Benchmark for C7H4NiO2S7 (C2/c)

Volume. Calculations give 14.78 Å³/atom with optB88-vdW+U, 14.9 Å³/atom with r2SCAN+D3(BJ), 14.2 Å³/atom with vdW-DF-cx and 14.89 Å³/atom with rVV10. Experiment gives 15.38 Å³/atom (diffraction).